Computed values

MnVO4 (manganese vanadium oxide) in Pmn21, #31, +6.75% shear, axes [100] and [001]
functional: DFT-PBE
net magnetic moment: 0.7 μB/atom

W3MoS12 in P4/mmm
functional: PET-MAD-S 1.6 (machine-learned potential)
remark: without LO-TO splitting
highest zone-center phonon frequency: 472 cm-1

RbCr8O16 (rubidium chromium oxide) in P-1, #2
functional: PBE+U
net magnetic moment: 0.7 μB/atom

Al4TeSeS2 in P3m1, +3% uniaxial strain along [11-20]
functional: PBEsol+D3(BJ)
remark: doubtful: the gap is so narrow that the bands may be crossed or inverted
theoretical smallest direct gap: 0.704 eV

wurtzite BeTe in P63mc, #186, uniaxial strain ∥ [11-20]: +1.5%, transverse dimensions constant
functional: DFT (LDA)
energy relative to the unstrained cell: 1.600 meV/atom
uniaxial stress, positive in tension: 1.827 GPa

InAl2P3 (indium aluminum phosphide) in P3m1, #156, -3.6% biaxial strain in (0001), no Poisson relaxation
functional: DFT-PBEsol
remark: without LO-TO splitting
highest zone-center phonon frequency: 472 cm-1

GaIn3Se2S2 in R3m, #160
functional: MACE-MPA-0+D3(BJ) (machine-learned potential)
bulk modulus: 30 GPa

Ni2SnP (nickel tin phosphide) in Pnma, #62
functional: DFT-PBE
net magnetic moment: 0.0 μB/atom

Pb2TiVS6 in Pmm2, +1.6% biaxial strain in the (001) plane
functional: PET-OMat-S (machine-learned potential)
remark: doubtful: it relaxed to a cell whose proportions differ from the given one's by over 8%
energy relative to the unstrained cell: 3.191 meV/atom
mean in-plane stress, positive in tension: 1.270 GPa

LaSbN2I2 in Pmm2, #25, external pressure of 4 GPa
functional: vdW-DF
theoretical band gap: 0.0 eV

rutile SnO2 in P42/mnm
functional: DFT-r2SCAN
theoretical band gap: 1.4 eV
experimental value: band gap 3.59 eV

GaInSSe, 2D form
functional: DFT-r2SCAN
mean electron effective mass: 0.22 m_e

WNbS2Se2, 2D form, biaxial strain ε_∥ = +4.5%
functional: revPBE
remark: doubtful
work function: 5.7 eV

CuPdNiIn in F-43m
functional: PET-OMat-S (machine-learned potential)
volume: 15 Å³/atom

Si2Ge in P63/mmc, #194
functional: MACE-MPA-0 (machine-learned potential)
formation energy: 0.5 eV/atom

K2TaVO6 (potassium tantalum vanadium oxide) in Amm2, #38, -2.25% biaxial strain in (001), no Poisson relaxation
functional: DFT-PBEsol
mean distance to the nearest neighbour: 1.979 Å
shortest distance from K to its first shell of neighbours: 2.664 Å
longest distance from K to its first shell of neighbours: 2.804 Å

ZnSiN2 in P3m1, #156
functional: PET-OMAD-S (machine-learned potential)
volume: 10 Å³/atom

ordered Mg0.5Cd0.5S in R3m, #160
functional: DFT-r2SCAN
volume: 24 Å³/atom

SnO (tin oxide) in Pmn21, #31, +1% biaxial strain in (010), no Poisson relaxation
functional: LAK
theoretical band gap: 1.7 eV
experimental value: unstrained SnO (P4/nmm): band gap 0.7 eV

intermetallic TiCo3 in I4/mmm, #139
functional: DFT-PBE
density of states within about 0.2 eV of the Fermi level: 1.243 states/eV per atom
mean Fermi velocity: 2.179 10⁵ m/s
spin polarisation near the Fermi level: -59.22 %
largest spin moment on one atom: 1.195 μB

SnZr2WS8 (tin zirconium tungsten sulfide) in P3m1, #156
functional: rev-vdW-DF2
theoretical band gap: 0.0 eV

ordered SnS0.75Se1.25 in Cm, #8, -4.5% biaxial strain in (010), no Poisson relaxation
functional: DFT (LDA)
energy relative to the unstrained cell: 38.56 meV/atom
mean in-plane stress, positive in tension: -6.698 GPa

MgMnGe (magnesium manganese germanide) in P4/nmm, #129, -1.5% uniaxial strain parallel to [001]
functional: DFT-PBE
lattice constant a: 3.897 Å
lattice constant c: 6.414 Å
density: 5.179 g/cm³
mean distance to the nearest neighbour: 2.574 Å
shortest distance from Mn to its first shell of neighbours: 2.483 Å
longest distance from Mn to its first shell of neighbours: 2.877 Å
experimental value: unstrained MgMnGe (P4/nmm): a = 3.949 Å (powder, neutron diffraction at low temperature)

ZnP4 in P41212, +2.4% uniaxial strain along [100], other dimensions held
functional: DFT-PBEsol
remark: doubtful
mean electron effective mass: 0.55 m_e